Calculated properties

We ran EV93 on Cu₂Sr₂SSeF₂ [P4mm] and found that its ⟨ε∞⟩ is 5.272 and its mean long-wavelength refractive index is 2.296.
We ran AK13 on 3C-carborundum [F4̄3m] (+0.75% shear strain between [110] and [001]) and found that its ⟨ε∞⟩ is 6.387 and its mean long-wavelength refractive index is 2.527. In the lab, unstrained SiC (F-43m) shows an electronic permittivity of 6.52. In the lab, unstrained SiC (cubic, F-43m) shows a refractive index of 2.65 (at 589 nm).
We ran EV93 on Si₂CN₄ [Aea2] (-0.5% biaxial strain in the (001) plane) and found that its ⟨ε∞⟩ is 3.399 and its mean long-wavelength refractive index is 1.843.
When RbKH2Cl4 [I422] is calculated with r²SCAN, the ⟨ε∞⟩ is 2.425, the mean long-wavelength refractive index is 1.557 and the optical anisotropy Δn (ne − no) is -0.118.
When zinc-blende strontium monoxide is calculated with LDA, the ⟨ε∞⟩ is 3.470, the mean long-wavelength refractive index is 1.863 and the optical anisotropy Δn (ne − no) is 0.000. Measurements on SrO (NaCl type, Fm-3m) find an electronic permittivity of 3.31. Measurements on SrO (rock-salt, Fm-3m) find a refractive index of 1.87 (at 589 nm).
We ran PBEsol on Cs3K3Br2ClI3 [Cm] and found that its ⟨ε∞⟩ is 2.797 and its mean long-wavelength refractive index is 1.673.
We ran PBEsol on MgBeGe2P4 [I-4] (-3.6% biaxial strain in the (001) plane) (remark: doubtful) and found that its ⟨ε∞⟩ is 10.90 and its mean long-wavelength refractive index is 3.302.
We ran PBEsol on LaTe2 [C2/m] (remark: doubtful) and found that its ⟨ε∞⟩ is 14.60 and its mean long-wavelength refractive index is 3.820.
We ran r²SCAN+D4 on Sr5SeS3Te [Cm] and found that its ⟨ε∞⟩ is 4.595 and its mean long-wavelength refractive index is 2.143.
We ran PBEsol on ZnCaBaS₃ [Cmcm] and found that its ⟨ε∞⟩ is 5.490 and its mean long-wavelength refractive index is 2.343.
We ran PBEsol on AuYS₂ [P2/m] (remark: doubtful) and found that its ⟨ε∞⟩ is 9.915 and its mean long-wavelength refractive index is 3.149.
When K₂CsI₃ [P3̄m1] is calculated with PBEsol, the ⟨ε∞⟩ is 2.946, the mean long-wavelength refractive index is 1.716 and the optical anisotropy Δn (ne − no) is 0.009.
When Al₂TeS₂ [Cc] is calculated with r²SCAN, the ⟨ε∞⟩ is 5.774 and the mean long-wavelength refractive index is 2.403.
When Pb₅Sn₃O₁₂ [P1] is calculated with r²SCAN (remark: doubtful), the ⟨ε∞⟩ is 6.282 and the mean long-wavelength refractive index is 2.506.
We ran r²SCAN+D3(BJ)-ATM on Cd₃MgS₂Se₂ [R3m] (at 3 GPa) and found that its ⟨ε∞⟩ is 5.430 and its mean long-wavelength refractive index is 2.330.
When Cs₂SeF₄Cl₂ [I4/m] is calculated with SG4, the ⟨ε∞⟩ is 2.404, the mean long-wavelength refractive index is 1.550 and the optical anisotropy Δn (ne − no) is 0.163.